{"compound": "tetragonal Cu₂SrTe₂", "space_group": "I4/mmm", "system": "uniaxial [100] strain of -2.4%", "method": "BLYP", "volume [Å³/atom]": 26.2}
{"compound": "tetragonal PbSnTe₂", "space_group": "P4/mmm", "method": "PBEsol", "volume [Å³/atom]": 32.2}
{"compound": "rhombohedral AsIn₅N₂P₂", "space_group": "R3m", "system": "(0001) plane strained biaxially by +1.6%", "method": "PBEsol", "volume [Å³/atom]": 22.1}
{"compound": "V2Ru3Ir3", "space_group": "P-6m2", "method": "r2SCAN+SOC", "volume [Å³/atom]": 13.6}
{"compound": "rhombohedral ordered CaHg₀.₅Zn₀.₅Te₂", "space_group": "R3m", "method": "HSE06", "volume [Å³/atom]": 37.8}
{"compound": "hexagonal ordered BCl₁.₅I₁.₅", "space_group": "P-6", "system": "at a pressure of 1 GPa", "method": "LDA", "volume [Å³/atom]": 28.2}
{"compound": "KRbCdSnCl6", "space_group": "R3", "method": "PET-MAD-S 1.6 (machine-learned potential)", "volume [Å³/atom]": 30.0}
{"compound": "tetragonal Co₂NiPdZr₈", "space_group": "P422", "method": "PBEsol", "volume [Å³/atom]": 18.1}
{"compound": "orthorhombic AuCuSn", "space_group": "Imm2", "method": "PBEsol", "volume [Å³/atom]": 18.7}
{"compound": "monoclinic BiIn₂SbSe₄", "space_group": "P2/m", "method": "vdW-DF2", "volume [Å³/atom]": 32.5}
{"compound": "tetragonal F₄MgRbTl", "space_group": "I4mm", "system": "(001) plane strained biaxially by -1.2%", "method": "LDA", "volume [Å³/atom]": 14.9}
{"compound": "trigonal AuPt₂", "space_group": "P-3m1", "method": "r²SCAN", "volume [Å³/atom]": 16.0}
{"compound": "trigonal Ga₂N₂SbTi₃", "space_group": "P3m1", "method": "HSE06", "volume [Å³/atom]": 15.6}
{"compound": "cubic Cu₃N", "system": "(110) plane strained biaxially by +2.4%", "method": "PBEsol+U", "volume [Å³/atom]": 14.1, "measured": "unstrained Cu3N (Pm-3m): volume 13.87 Å³/atom (diffraction)"}
{"compound": "monoclinic Ca₃Ga₂Sb₄", "space_group": "C2/c", "method": "HSE06", "volume [Å³/atom]": 29.8}
{"compound": "orthorhombic GaMg₂Si", "space_group": "Amm2", "method": "LDA", "volume [Å³/atom]": 18.5}